Computed values

Compound & Space group & System & measured & Theory & Remark & Result \\
\hline
alpha-O4Sr2V & I4/mmm, no. 139 & - & volume = 13.22 Å³/atom (diffraction) & rMS-RPBEl & - & atomic volume 13.6 Å^3/atom \\
MgCd3Ge8 & R-3m & - & - & PBEsol+D3(BJ) & doubtful: it includes the strain energy of another functional's geometry & ΔE_mix vs. R-3m MgGe2 and R-3m CdGe2 8.837 meV atom⁻¹ \\
ordered Cd0.5Zn0.5Sn0.5Ge0.5O2 & Pm, no. 6 & - & - & r²SCAN & - & conduction-band effective mass 0.29 m0 \\
Mg4RhZn & P4/mmm, no. 123 & - & - & SevenNet-l3i5 (machine-learned potential) & without LO-TO splitting & maximum zone-center phonon frequency (no LO-TO splitting) 309 cm-1 \\
C4Ti3W & P-6m2, no. 187 & - & - & PET-OMAD-S (machine-learned potential) & without LO-TO splitting & maximum zone-center phonon frequency (no LO-TO splitting) 647 cm-1 \\
Zr4PdPt & P4/mmm & - & - & PET-OMat-S (machine-learned potential) & - & Voigt–Reuss–Hill shear modulus 44.78 GPa; modulus of elasticity (Hill average) 120.1 GPa; c11 194.6 GPa; c12 108.3 GPa; c13 100.7 GPa; c33 141.4 GPa \\
BCoLaN & P4/nmm, no. 129 & - & - & GGA-PBEsol & - & wavenumber of the lowest-lying optical phonon at the Brillouin zone centre (negative if imaginary) 112.7 cm-1; ρab (phonon-limited, 300 K) 25.81 μΩ cm; phonon-induced electrical resistivity in the c direction at room temperature 30.02 μΩ cm; electron-phonon coupling parameter 0.248; conduction-electron mean free path at room temperature 11.14 nm \\
Mg3CuNi2In3 & P-62m & - & - & r2SCAN+rVV10 & - & average DOS within approximately ±0.2 eV of the Fermi level 0.308 states/eV per atom \\
ordered Mg0.5Zn0.5BeS2 & P-42m, no. 111 & +1% biaxial strain parallel to (001) & - & HSE & - & strain along the (001) plane normal -0.968 % \\
BaLaO5V2 & P4/mmm, no. 123 & - & - & HSE & - & net magnetization 0.55 Bohr magnetons per atom \\
CdLa2O6V & R-3, no. 148 & - & - & GGA-PBEsol & - & formation energy -2.70 eV/atom \\
AlB2N3 & P3m1, no. 156 & - & - & r²SCAN & - & wavenumber of the lowest-lying optical phonon at the Brillouin zone centre (negative if imaginary) 247.2 cm-1; κl,avg (300 K) 105.1 W m⁻¹ K⁻¹; in-plane (⊥ c) lattice thermal conductivity at room temperature 115.6 W m⁻¹ K⁻¹; κph ∥ c at room temperature 83.96 W m⁻¹ K⁻¹; average κL at room temperature (isotopically pure) 111.9 W m⁻¹ K⁻¹ \\
Al2Ir3Mn3Ta3Tl & Imm2, no. 44 & -1.5% biaxial strain parallel to (001) & - & optB88-vdW & doubtful: the gap is so narrow that the bands may be crossed or inverted & calculated minimum direct band gap 0.155 eV \\
In5PSb4 & R3m & +3% biaxial strain in the (0001) plane & - & BEEF-vdW & - & average DOS within approximately ±0.2 eV of the Fermi level 0.087 states/eV per atom; strain-induced change in total energy 14.20 meV atom⁻¹; average in-plane stress (tensile positive) 2.047 GPa \\
CaO6Ta2 & C2/m, no. 12 & - & CaO6Ta2 (Pnma): volume = 12.41 Å³/atom (diffraction) & PET-MAD-S 1.6 (machine-learned potential) & - & atomic volume 13.7 Å^3/atom \\
AsN6Sb & R3, no. 146 & +1% uniaxial strain parallel to [11-20] & - & r²SCAN & - & atomic volume 11.8 Å^3/atom \\
CScSeY & P-6m2, no. 187 & - & - & PET-OMAD-S (machine-learned potential) & - & wavenumber of the lowest-lying optical phonon at the Brillouin zone centre (negative if imaginary) 84.82 cm-1 \\
Al2MoZn & I-4m2, no. 119 & - & - & GGA-PBEsol & without LO-TO splitting & maximum zone-center phonon frequency (no LO-TO splitting) 363 cm-1 \\
AlCu4Sc & F-43m, no. 216 & - & - & vdW-DF-C09 & without LO-TO splitting & maximum zone-center phonon frequency (no LO-TO splitting) 357 cm-1 \\
NiPPd & P-62m, no. 189 & - & - & PBEsol+DMFT & - & calculated band gap Eg 0.00 eV \\
NiPd & Pm-3m, no. 221 & - & - & LDA & - & net magnetization 0.00 Bohr magnetons per atom \\
Ti2Mo2N3 & I4/mmm & - & - & r²SCAN & - & unit-cell edge length a 4.230 Å; cell length c 8.358 Å; calculated density 7.321 g cm⁻³; mean NN distance 2.091 Å \\
Zr3P2O3 & Cmcm & - & - & SevenNet-l3i5 (machine-learned potential) & - & atomic volume 17.8 Å^3/atom \\
CdLi2SeSiTe3 & Cm, no. 8 & - & - & GGA-PBEsol & - & calculated minimum direct band gap 1.145 eV \\